Calculated properties

- O$_3$RbU (space group No. 221), potassium on the rubidium site, 1-in-7 replacement: BEEF-vdW net spin magnetic moment per cell 7.001 μB, maximum local spin moment 1.067 μB
- BCMo$_2$(100) (space group No. 63), 7.7 Å thick film: DFT (PBEsol) work function Φ 4.5 eV
- MgV2Se4 (space group C2/m), (010) surface, 6.8 Å film: DFT (PBEsol) ionization energy 5.0 eV
- AuBa$_2$RhSr$_2$ (space group No. 115): hybrid DFT (HSE06) computed band gap 0.0 eV
- SiZr$_2$ (space group No. 189): PET-MAD-S 1.6 (machine-learned potential) mean atomic volume 20 Å³ per atom [expt.: SiZr2 (I4/mcm): volume = 19.39 Å³/atom (diffraction)]
- AgPd$_{14}$Rh (space group No. 38), neutral rhodium-on-palladium antisite defect (site 3 of 7), 48-site supercell, all Δμ = 0 relative to the elemental phases: PET-OMat-S (machine-learned potential) E$_f$ 0.2 eV
- H$_5$La$_2$ (space group No. 141), neutral carbon interstitial, 28 atoms per supercell: HISS density of states within about 0.4 eV of the Fermi energy 0.002 states/eV per atom
- orthorhombic LaO$_3$Sc, phosphorus on the oxygen site (5-fold site), doped with 8.33% phosphorus: DFT (r2SCAN) computed largest gap near E$_F$ 1.725 eV, computed HOMO-LUMO energy gap ΔE$_{HL}$ 0.519 eV [expt.: undoped LaO3Sc (Pnma): band gap = 6.0 eV (onset of optical conductivity)]
- PtB, (11-20) film, about 9 Å thick, with Ag for the outermost Pt: vdW-DF2 work function Φ 4.5 eV
- Pd$_5$Si (space group No. 63), neutral vacant palladium site (next to 11 Pd and 1 Si), Si-rich case, periodic cell with 36 atoms: hybrid DFT (HSE06) (remark: doubtful: it includes the strain energy of another functional's geometry) E$_f$ 0.4 eV
- tetragonal spinel O$_4$V$_2$Zn: TM (remark: not the ground state) density of states within about 0.4 eV of the Fermi energy 0.526 states/eV per atom, spin polarization near the Fermi level 91.15 %, maximum local spin moment 1.796 μB [expt.: ordered moment = 0.65 μB (for V, 1.8 K, neutron powder diffraction)]
- BiPd$_7$Te$_2$(100) (space group No. 139), 4.3 Å thick film: hybrid DFT (HSE06) computed band gap 0.0 eV
- BiKLi$_6$O$_6$ (space group No. 166), antimony on the bismuth site, 1-in-4 replacement: DFT-LDA (remark: doubtful: it includes the strain energy of another functional's geometry) substitutional energy -2.4 eV
- Pd$_5$Te (space group No. 12): vdW-DF-cx (remark: doubtful: it includes the strain energy of another functional's geometry) heat of formation -0.1 eV/atom
- As$_4$S$_3$SiY$_8$ (space group No. 166), neutral sulfur-on-arsenic antisite defect (site 1 of 2), 32-site supercell, all Δμ = 0 relative to the elemental phases: r2SCAN+SOC (remark: doubtful: it includes the strain energy of another functional's geometry) E$_f$ -0.9 eV
- Sn2PtS6 (space group R-3), sheet, 2 layers: rev-vdW-DF2 ionization energy 6.7 eV
- PtSSe$_3$Zr (space group No. 6), sheet, thickness of 3 layers: r2SCAN+D3(BJ) computed direct gap E$_g$,dir 0.553 eV
- Al$_7$CoNi$_4$Pt$_2$ (space group No. 6): DFT (PBEsol) total magnetic moment per atom 0.0 μB/atom
- ZrTiTe3 (space group P-1), Br substituting for Te (4-fold site), 1 in 18: DFT (r2SCAN) substitutional energy 0.0 eV
- Br$_6$K$_2$SnSr (space group No. 146): rSCAN (remark: doubtful: it includes the strain energy of another functional's geometry) heat of formation -1.8 eV/atom
- TaPt2Se6 (space group P-3m1), Nb substituting for Ta, 1 in 4: r2SCAN+D3(BJ) lattice parameter a 3.644 angstrom, unit-cell parameter c 17.25 angstrom, average distance from the dopant site to its 6 nearest neighbors 2.637 angstrom, relative change in volume per atom -0.037 %
- CaIr$_4$Y (space group No. 216), strontium on the yttrium site, 1-in-4 replacement: DFT-LDA substitutional energy 1.6 eV
- Cu$_7$Pt$_4$Rh (space group No. 164): MACE-MPA-0 (machine-learned potential) VRH shear modulus G 69.95 GPa, modulus of elasticity (Hill average) 186.7 GPa, c$_{11}$ 317.7 GPa, c$_{12}$ 147.1 GPa, c$_{13}$ 118.9 GPa, c$_{33}$ 289.0 GPa
- ZrAuAl2 (space group P4/mmm), Pt substituting for Au, 1 in 8: r2SCAN+SOC density of states within about 0.4 eV of the Fermi energy 0.370 states/eV per atom
- AlO$_4$W (space group No. 12), hafnium on the tungsten site, 1-in-8 replacement: DFT (r2SCAN) lattice parameter a 9.131 angstrom, unit-cell edge length b 5.782 angstrom, unit-cell parameter c 4.567 angstrom, average distance from the dopant site to its 6 nearest neighbors 2.060 angstrom, relative change in volume per atom 1.443 %
- GaAlBi2 (space group R3m), neutral Bi vacancy (next to 3 Al and 1 Ga), 28-atom cell, from the pure elements: r2SCAN+SOC (remark: doubtful: it includes the strain energy of another functional's geometry) E$_f$ 2.1 eV
- orthorhombic CdO$_3$Sn, silicon on the tin site, 1-in-8 replacement: DD-r2SCANH computed largest gap near E$_F$ 3.391 eV, computed HOMO-LUMO energy gap ΔE$_{HL}$ 3.391 eV [expt.: undoped CdO3Sn (Pnma): band gap = 3.0 eV (powder)]
- BaGa$_2$Se$_2$Te$_2$ (space group No. 66): HISS+SOC computed largest gap near E$_F$ 2.003 eV, computed HOMO-LUMO energy gap ΔE$_{HL}$ 2.003 eV
- Cu$_4$Pd$_4$Pt (space group No. 139): r2SCAN+SOC density of states within about 0.4 eV of the Fermi energy 0.859 states/eV per atom
- MnBiO4 (space group Cmmm), (010) surface, 13.5 Å film: DFT (r2SCAN) work function Φ 6.0 eV
- ordered Mn$_2$Ga$_{0.5}$Al$_{2.5}$ (space group No. 12): PBEsol+DMFT largest paramagnetic-state d-shell local moment at long times 2.648 μB, largest instantaneous d-shell moment m$_{inst}$ 3.019 μB
- MnO$_8$Pt$_3$, neutral vacant platinum site in a sheet, 36 atoms per supercell: PBEsol+DMFT (remark: not the ground state) largest paramagnetic-state d-shell local moment at long times 3.013 μB, largest instantaneous d-shell moment m$_{inst}$ 3.211 μB